Calculated properties

* trigonal TiPtSe4 (space group P-3m1), As at the Se position (next to 3 Ti), x_As = 25%: optB88-vdW electronic density of states near the Fermi level (within about 0.4 eV) 0.362 states/eV per atom
* rhombohedral antimony (space group R-3m), substitutional Pb, 1 in every 32 substituted: DFT (PBEsol) (remark: doubtful) electronic density of states near the Fermi level (within about 0.4 eV) 0.232 states/eV per atom
* tetragonal TiPdZn2 (space group P4/mmm): DFT (PBEsol) volume 14.3 Å^3/atom
* tetragonal ordered Hf0.75Ti0.25O2 (space group I-42m), neutral missing O atom (4-fold site), 24 atoms per supercell, pure elements as reference: optB88-vdW formation energy E_f 6.25 eV
* KBBF (KBe2BO3F2), neutral missing B atom, cell size N_atoms = 36: DFT (PBEsol) total magnetic moment per cell 3 μB, max. atomic spin moment m_s 0.515 μB
* tetragonal ruthenium dioxide (space group P4_2/mnm): DFT (PBE) electronic density of states near the Fermi level (within about 0.4 eV) 0.632 states/eV per atom
* Co2CuS4 (space group Fd-3m): TPSS (remark: doubtful: it includes the strain energy of another functional's geometry) formation enthalpy -0.39 eV atom⁻¹
* rocksalt lithium chloride(110) (space group Fm-3m), slab thickness = 7.2 Å: DFT (r2SCAN) surface energy 0.38 J m⁻²
* bcc gold(110), slab thickness = 4.6 Å: DFT (PBEsol) nearest-neighbor distance averaged over all atoms 2.803 angstrom, film thickness (nucleus to nucleus) 2.286 angstrom, min. internuclear distance 2.803 angstrom
* MnP-type nickel germanide: DFT-LDA (remark: doubtful: it includes the strain energy of another functional's geometry) formation enthalpy -0.32 eV atom⁻¹
* orthorhombic TiPtNiAl3(010) (space group Amm2), slab thickness = 7.8 Å: DFT (PBEsol) calculated E_gap 0.00 eV
* monoclinic SnGe2O6 (space group C2): rigid-ion Morse (force field) G_Hill 11.96 GPa, polycrystalline Young's modulus (Hill) 32.62 GPa, maximum phonon frequency at Γ (simulation cell) 1007 1/cm, ν_H 0.363, polycrystalline longitudinal sound velocity 4.375 km/s, speed of sound (shear waves, polycrystal) 2.026 km/s
* tetragonal Mg2CdZnO4(110) (space group P4mm), slab thickness = 6.6 Å: HSE06@PBE calculated E_gap 2.52 eV
* Sn2Ge2H, two-dimensional (2D) nanosheet: PBE+D3(BJ) (remark: doubtful) E_vac − E_F 4.27 eV
* monoclinic Co2Ag2Al3(010) (space group Cm), slab thickness = 4.3 Å: DFT (PBE) electronic density of states near the Fermi level (within about 0.2 eV) 1.536 states/eV per atom
* TaW2Ge2Si4 (space group Cm), (010) surface, 9.2 Å film: DFT (r2SCAN) (remark: doubtful: it includes the strain energy of another functional's geometry) surface energy 2.16 J m⁻²
* hexagonal YAgO2 (space group P6_3/mmc), Cl at the O position, 1 in every 16 substituted: vdW-DF-C09 (remark: doubtful: the moment doesn't fit the electron count, so bands are partly filled on this k-mesh) total magnetic moment per cell 0.889 μB, max. atomic spin moment m_s 0.191 μB
* rhombohedral PbSnSeTe(11-20) (space group R3m), slab thickness = 4.5 Å: DFT (PBEsol) ionization energy 4.79 eV
* α-aluminum fluoride (space group R-3c), neutral F self-interstitial, cell size N_atoms = 32: DFT (PBE) calculated widest band gap in the vicinity of the Fermi level 6.714 eV, calculated HOMO-LUMO gap 0.000 eV; vs observed: undoped AlF3 (R-3c): band gap = 11.0 eV (approximate value)
* rhombohedral TaNbCN (space group R3m), W at the Nb position, 1 in every 7 substituted: DFT (PBE) electronic density of states near the Fermi level (within about 0.4 eV) 0.292 states/eV per atom
* PdNiGeSi (space group Pmm2), (110) surface, 4.7 Å film: DFT (PBE) nearest-neighbor distance averaged over all atoms 2.368 angstrom, film thickness (nucleus to nucleus) 2.689 angstrom, min. internuclear distance 2.268 angstrom
* chalcopyrite CuTlSe2: PET-OMat-S (machine-learned potential) formation enthalpy -0.23 eV atom⁻¹; vs observed: formation enthalpy = -97.91 kJ/mol (298 K, EMF)
* cubic Cs2PtH6(110) (space group Fm-3m), slab thickness = 12.5 Å: HSE06@PBE calculated smallest direct gap 4.791 eV
* orthorhombic TiNb2CN2 (space group Imm2): PET-MAD-S 1.6 (machine-learned potential) (remark: without LO-TO splitting) top zone-centre optical mode 628 1/cm
* rhombohedral ordered HgS0.5Te0.5 (space group R3m): DFT-LDA formation enthalpy -0.18 eV atom⁻¹
* rhombohedral ordered Mg0.5Zn0.5O (space group R3m), neutral Li at an interstitial site, biaxial ε_∥ = +3% in (0001) ({111} in cubic indices), 28 atoms/cell: AM05 calculated widest band gap in the vicinity of the Fermi level 1.613 eV, calculated HOMO-LUMO gap 0.000 eV; vs observed: Mg0.5Zn0.5O (alloy, P63mc): band gap = 4.5 eV (film)
* HfZrO4 (space group Pc), neutral Zr vacancy, 24-atom cell, from the pure elements: DFT (PBEsol) (remark: doubtful: it includes the strain energy of another functional's geometry) formation energy E_f 15.99 eV
* YScInN3 (space group P3m1), neutral In vacancy (site 2 of 2), 36-atom cell, from the pure elements: MACE-MPA-0 (machine-learned potential) formation energy E_f 1.96 eV
* hexagonal NbSiC2(11-20) (space group P6_3mc), slab thickness = 4.8 Å: DFT (PBE) electronic density of states near the Fermi level (within about 0.2 eV) 0.228 states/eV per atom
* zinc-blende BP (space group F-43m), (110) surface, 6.4 Å film: DFT (PBE) nearest-neighbor distance averaged over all atoms 1.916 angstrom, film thickness (nucleus to nucleus) 5.100 angstrom, min. internuclear distance 1.893 angstrom
* orthorhombic ScNbB2 (space group Pmn2_1), neutral missing B atom (site 2 of 2), cell size N_atoms = 32: DFT (r2SCAN) electronic density of states near the Fermi level (within about 0.4 eV) 0.528 states/eV per atom
* Bi2O2Se (space group I4/mmm), (101) surface, 11.1 Å film: DFT (PBEsol) surface energy 0.52 J m⁻²